Computed values

Q: What does r2SCAN+rVV10, harmonic give for Pt2PdCs2S4 (space group Fmmm)?
A: The lowest optical phonon at Γ (negative if imaginary) by r2SCAN is 55 cm⁻¹, the highest phonon at Γ without the LO shift by r2SCAN is 382 cm⁻¹, the lowest phonon among the waves that double the cell (negative if imaginary) by r2SCAN is 18 cm⁻¹, the most imaginary phonon (negative, or 0 if there is none) by r2SCAN is 0 cm⁻¹, the top of the phonon spectrum by r2SCAN is 382 cm⁻¹ and the mean phonon frequency by r2SCAN is 175 cm⁻¹.

Q: What does DFT-r2SCAN give for SnRu2Y2C (space group Immm)?
A: The net magnetic moment is 0.0 μB per atom.

Q: What does DFT-r2SCAN give for CuBa2Si (space group Pmmn)?
A: The formation energy is -0.3 eV per atom.

Q: What does DFT-r2SCAN give for VNa3O4 (space group R3c)?
A: The net magnetic moment is 0.0 μB per atom.

Task: estimate the r2SCAN+rVV10 result for a (001)-oriented surface of ZrHfSe (space group P4/nmm).
Answer: work function 3.9 eV

Task: estimate the DFT-r2SCAN result for Pt2RhNi2 (space group P4/m).
Answer: volume 13 Å³ per atom

Q: What does DFT-r2SCAN give for C15b Ni4MgCa?
A: The volume is 14 Å³ per atom.

Task: estimate the DFT-HSE06 result for Th2COF2 (space group P-4m2).
Answer: calculated least direct gap 2.79 eV

Task: estimate the DFT code (PBEsol) result for Si: the Si(001) surface with 1 F, 1 Ge and 1 H added, and 1 Si removed, structure a2f45d.
Answer: energy from the start -3.88 eV

Q: What does HSE06+D3 give for Be2MgN2 (space group R-3m)?
A: The calculated band gap is 3.5 eV.

Task: estimate the DFT-r2SCAN result for EuRaO2 (space group R-3m).
Answer: formation energy -2.7 eV per atom

When SnYb3O (Pm-3m) is measured, the volume is 22.63 Å³/atom (diffraction).
Task: estimate the r2SCAN+rVV10 result for antiperovskite SnYb3O (space group Pm-3m).
Answer: volume 21 Å³ per atom

Task: estimate the DFT-HSE06 result for LuNa3I6 (space group P-31c).
Answer: calculated band gap 4.7 eV

Q: What does VASP (PBEsol) give for aluminum-doped 4H-SiC with a doping concentration of 10^20.05 cm⁻³, grown at 2100 °C and anion share 1?
A: The log10 of the holes per cm³ is 19.48, the acceptor level is 0.160 eV and the supersaturation is -0.564 eV.

Q: What does RPBE give for the (0001) surface of GdPdP (space group P63/mmc)?
A: The adsorption energy of C by RPBE is 2.83 eV.

Task: estimate the r2SCAN+rVV10 result for a (10-12)-oriented surface of NiAs-type ScTe (space group P6_3/mmc).
Answer: surface energy 0.9 J/m²